- Sc2Ru [P4/mmm]: PET-OMAD-S (machine-learned potential) Hill-averaged shear modulus G_H 37.45 GPa, isotropic Young's modulus in the Voigt–Reuss–Hill (VRH) scheme 97.30 GPa, C11 181.0 GPa, C12 46.50 GPa, C13 52.05 GPa, C33 94.37 GPa
- trigonal MgYCuAs2 [P3m1]: PET-OMAD-S (machine-learned potential) Hill-averaged shear modulus G_H 39.72 GPa, isotropic Young's modulus in the Voigt–Reuss–Hill (VRH) scheme 100.8 GPa, C11 142.2 GPa, C12 46.86 GPa, C13 45.28 GPa, C33 104.0 GPa
- tetragonal AgAuZnGeTe4 [I-4], (1,1) superlattice: PET-OMat-S (machine-learned potential) Hill-averaged shear modulus G_H 16.16 GPa, isotropic Young's modulus in the Voigt–Reuss–Hill (VRH) scheme 43.09 GPa, C11 58.14 GPa, C12 37.87 GPa, C13 35.94 GPa, C33 52.19 GPa
- monoclinic Sc2MnFeCoAl [P21/m], (1,1) superlattice: PET-OMat-S (machine-learned potential) Hill-averaged shear modulus G_H 50.89 GPa, isotropic Young's modulus in the Voigt–Reuss–Hill (VRH) scheme 127.0 GPa, ν (Hill average) 0.248, speed of sound (longitudinal, polycrystalline) 5.344 km/s, transverse elastic wave velocity in the polycrystal 3.092 km/s, Debye temperature from elastic constants 415.2 K
- zinc-blende HgSe: Stillinger-Weber (force field) Hill-averaged shear modulus G_H 18.81 GPa, isotropic Young's modulus in the Voigt–Reuss–Hill (VRH) scheme 50.32 GPa, C11 70.47 GPa, C12 42.16 GPa, C44 22.76 GPa, ν (Hill average) 0.338; vs lab value: shear modulus = 14.8 GPa (isotropic average of measured elastic constants), C11 = 61 GPa (cubic), C12 = 44 GPa (cubic), C44 = 22.7 GPa (ultrasonic wave velocities), Poisson's ratio = 0.361 (isotropic average of measured elastic constants)
- Tl2Al2P2SbAs [Pm], 2 + 2 superlattice: PET-OMat-S+D3(BJ) (machine-learned potential) Hill-averaged shear modulus G_H 26.56 GPa, isotropic Young's modulus in the Voigt–Reuss–Hill (VRH) scheme 68.90 GPa, ν (Hill average) 0.297, speed of sound (longitudinal, polycrystalline) 4.034 km/s, transverse elastic wave velocity in the polycrystal 2.168 km/s, Debye temperature from elastic constants 241.7 K
- monoclinic LiAuP2 [Cc]: MACE-MPA-0 (machine-learned potential) Hill-averaged shear modulus G_H 15.39 GPa, isotropic Young's modulus in the Voigt–Reuss–Hill (VRH) scheme 41.93 GPa, ν (Hill average) 0.362, speed of sound (longitudinal, polycrystalline) 3.425 km/s, transverse elastic wave velocity in the polycrystal 1.594 km/s, Debye temperature from elastic constants 203.1 K
- wurtzite GaP [P63mc]: GGA-PBEsol Hill-averaged shear modulus G_H 52.58 GPa, isotropic Young's modulus in the Voigt–Reuss–Hill (VRH) scheme 130.7 GPa, C11 161.7 GPa, C12 53.43 GPa, C13 35.65 GPa, C33 188.8 GPa; vs lab value: GaP (F-43m): shear modulus = 56.5 GPa, Young's modulus = 140 GPa
- tetragonal LaCuAuGaGe [P-4m2], (2,2) superlattice: PET-MAD-S 1.6 (machine-learned potential) Hill-averaged shear modulus G_H 38.21 GPa, isotropic Young's modulus in the Voigt–Reuss–Hill (VRH) scheme 100.4 GPa, ν (Hill average) 0.314, speed of sound (longitudinal, polycrystalline) 3.893 km/s, transverse elastic wave velocity in the polycrystal 2.027 km/s, Debye temperature from elastic constants 251.6 K
- Mg2Ag3In [P-3m1]: MACE-MPA-0 (machine-learned potential) Hill-averaged shear modulus G_H 17.84 GPa, isotropic Young's modulus in the Voigt–Reuss–Hill (VRH) scheme 48.71 GPa, C11 101.5 GPa, C12 45.14 GPa, C13 35.14 GPa, C33 109.2 GPa
- cubic Pt6AlGa [Fm-3m], (1,1) superlattice: PET-MAD-S 1.6 (machine-learned potential) Hill-averaged shear modulus G_H 79.17 GPa, isotropic Young's modulus in the Voigt–Reuss–Hill (VRH) scheme 211.5 GPa, ν (Hill average) 0.336, speed of sound (longitudinal, polycrystalline) 4.255 km/s, transverse elastic wave velocity in the polycrystal 2.115 km/s, Debye temperature from elastic constants 287.4 K
- monoclinic Cd3Zn3SeSTe4 [Pm], (1,1) superlattice: Stillinger-Weber (force field) Hill-averaged shear modulus G_H 25.23 GPa, isotropic Young's modulus in the Voigt–Reuss–Hill (VRH) scheme 65.95 GPa, max. Γ phonon freq. (computed cell) 386.0 cm⁻¹, ν (Hill average) 0.307, speed of sound (longitudinal, polycrystalline) 4.013 km/s, transverse elastic wave velocity in the polycrystal 2.118 km/s
- orthorhombic Sc3TiNiPt [Pmma], (2,2) superlattice: MACE-MPA-0 (machine-learned potential) Hill-averaged shear modulus G_H 35.83 GPa, isotropic Young's modulus in the Voigt–Reuss–Hill (VRH) scheme 95.65 GPa, ν (Hill average) 0.335, speed of sound (longitudinal, polycrystalline) 4.635 km/s, transverse elastic wave velocity in the polycrystal 2.309 km/s, Debye temperature from elastic constants 294.4 K
- hexagonal BiSeCl [P63mc]: r²SCAN+D3(BJ) Hill-averaged shear modulus G_H 13.26 GPa, isotropic Young's modulus in the Voigt–Reuss–Hill (VRH) scheme 33.64 GPa, C11 60.60 GPa, C12 22.10 GPa, C13 13.44 GPa, C33 24.53 GPa
- ZrTaV4 [Pmma], 2 + 2 superlattice: PET-MAD-S 1.6 (machine-learned potential) Hill-averaged shear modulus G_H 49.78 GPa, isotropic Young's modulus in the Voigt–Reuss–Hill (VRH) scheme 133.2 GPa, ν (Hill average) 0.338, speed of sound (longitudinal, polycrystalline) 4.933 km/s, transverse elastic wave velocity in the polycrystal 2.440 km/s, Debye temperature from elastic constants 325.3 K
- orthorhombic MgFePt2 [Pmmm]: PET-OMat-S (machine-learned potential) Hill-averaged shear modulus G_H 70.16 GPa, isotropic Young's modulus in the Voigt–Reuss–Hill (VRH) scheme 184.1 GPa, ν (Hill average) 0.312, speed of sound (longitudinal, polycrystalline) 4.436 km/s, transverse elastic wave velocity in the polycrystal 2.320 km/s, Debye temperature from elastic constants 313.5 K